Calculated properties

B9C3N8 (R-3m) was studied in r2SCAN, where its average volume per atom equals 10 Å^3/atom. Mg4RuBr4Cl6 (C2/m) was studied in r²SCAN+rVV10, where its average volume per atom equals 23 Å^3/atom. The (001) facet of Sc2BC2 (I4/mmm) was studied in the study of adsorption in HSE06+D4 (starting from r²SCAN's structures), where its H adsorption energy (HSE06+D4) equals -0.22 eV. Within r²SCAN+U, TlNi2GeVO7 (R-3) is found to have a bulk modulus B of 69 GPa. Within r²SCAN+rVV10, germanium monosulfide (Pbcn) is found to have an average volume per atom of 22 Å^3/atom. In the lab, GeS (Pnma) shows a volume of 20.48 Å³/atom (diffraction). Ta3W5Pt (P4/nmm) was studied in r2SCAN, where its computed energy band gap equals 0.0 eV. Ti3Ta13Hg4 (Pmm2) was studied in PBEsol, where its ρ_calc equals 15.26 g/cm^3 and its total DOS at the Fermi energy equals 1.03 per eV per atom. Ca3AuSi4 (P-6) was studied in r2SCAN, where its magnetic moment per atom equals 0.0 μ_B/atom. Within r2SCAN, La2AcAl2N3 (I4/mmm) is found to have a bulk modulus B of 106 GPa. Within r2SCAN, Hf2InB2 (P-6m2) is found to have a ρ_calc of 11.12 g/cm^3, an energy relative to the most stable decomposition products of -36 meV per atom, a crystal binding energy relative to isolated atoms of 6.28 eV atom⁻¹ and a total DOS at the Fermi energy of 0.23 per eV per atom. Zr4Cd2GaN2 (R3m) was studied in r2SCAN, where its average volume per atom equals 17 Å^3/atom. MgS5Br4 (P1) was studied in HSE06, where its computed Eg (direct) equals 2.90 eV. Within r2SCAN, Sc8Co12ZnSi3 (P-3m1) is found to have a ρ_calc of 6.01 g/cm^3, an energy relative to the most stable decomposition products of 12 meV per atom, a crystal binding energy relative to isolated atoms of 4.81 eV atom⁻¹ and a total DOS at the Fermi energy of 0.61 per eV per atom. AgSbO3 (Pmma) was studied in r²SCAN, harmonic, where its lowest optical phonon frequency ω_opt(Γ) in r2SCAN (< 0 if imaginary) equals 33 1/cm, its highest zone-centre mode frequency from r²SCAN, neglecting LO–TO splitting equals 739 1/cm, its min. cell-doubling phonon freq. (r2SCAN, imaginary as negative) equals 29 1/cm, its frequency of the most unstable phonon mode from r2SCAN (negative, or 0 if all modes are stable) equals 0 1/cm, its highest lattice vibrational frequency from the r2SCAN meta-GGA equals 763 1/cm and its mode-averaged phonon frequency ω_avg from the r2SCAN meta-GGA equals 332 1/cm. Within r²SCAN+rVV10, SrMgCl4 (I41/a) is found to have a bulk modulus B of 38 GPa. Within r2SCAN, Se4O7 (P21) is found to have an average volume per atom of 16 Å^3/atom. HfTa2Co2CuInSnGe (P3m1) was studied in TASK, where its computed TASK lowest direct band gap minus fundamental band gap equals 0.36 eV. Os4ZnAl6Si (C2) was studied in DD-r²SCANH with spin-orbit coupling, where its bandgap difference (lowest direct − fundamental, DD-r2SCANH) equals 0.27 eV. Rb2TlAs2Cl9 (P-3m1) was studied in r²SCAN+rVV10, where its ρ_calc equals 3.67 g/cm^3, its energy relative to the most stable decomposition products equals 1 meV per atom and its crystal binding energy relative to isolated atoms equals 2.95 eV atom⁻¹. The (011) facet of Sc3Ti2Ge3 (Pnma) was studied in r2SCAN, where its surface energy per unit area equals 1.3 J/m2. SnSeS (F-43m) was studied in HSE06, where its computed Eg (direct) equals 1.43 eV. Y4HfN5 (C2/m) was studied in r2SCAN, where its average volume per atom equals 14 Å^3/atom. Nb2Mo3O14 (Imm2) was studied in DD-r²SCANH with spin-orbit coupling, where its computed energy band gap equals 3.0 eV. Li6Cd2ZnSi3Se12 (Pmn21) was studied in r²SCAN+rVV10, where its formation energy from the elements equals -1.0 eV atom⁻¹. The (0001) facet of NdAgS2 (R-3m) was studied in r²SCAN+rVV10, where its surface energy per unit area equals 0.4 J/m2. Within HSE06, chalcopyrite In0.5Al0.5As (I-42d) is found to have an average volume per atom of 25 Å^3/atom. Within r2SCAN, Mg2PtO4 (P4122) is found to have a formation energy from the elements of -2.0 eV atom⁻¹. Within r²SCANh, CdTe2 (Pa-3) is found to have a computed energy band gap of 1.2 eV. When CdTe2 (Pa-3) is measured, the band gap is 1.08 eV (film, indirect gap). Within r2SCAN, Ni3InC (Cmcm) is found to have a shear modulus G of 61 GPa and a Young modulus of 161 GPa. Within r2SCAN, the (110) surface of Sc3PdCu (P4/nmm) is found to have a surface energy per unit area of 1.3 J/m2. Zn2TaN3 (Imm2) was studied in HSE06, where its computed Eg (direct) equals 3.31 eV and its ρ_calc equals 7.74 g/cm^3. Within r2SCAN, ScCo2B2 (I4/mmm) is found to have a ρ_calc of 6.07 g/cm^3, an energy relative to the most stable decomposition products of -12 meV per atom, a crystal binding energy relative to isolated atoms of 5.73 eV atom⁻¹ and a total DOS at the Fermi energy of 0.36 per eV per atom.